Computed values

orthorhombic As1 In4 N2 P1 in Pmm2, orthorhombic, at a pressure of 1.5 GPa by PET-OMAD-S (machine-learned potential) => average volume per atom 20.3 Å^3/atom
rhombohedral Rb1 S2 Y1 in R-3m, rhombohedral by DFT (PBEsol) => average volume per atom 26.4 Å^3/atom [measured: volume = 26.95 Å³/atom (302 K, diffraction)]
triclinic CH7Ga3O in P-1, triclinic by rVV10 => average volume per atom 14.5 Å^3/atom
rhombohedral Mg3 S8 V2 in R-3m, rhombohedral by DFT (PBEsol) => average volume per atom 21.2 Å^3/atom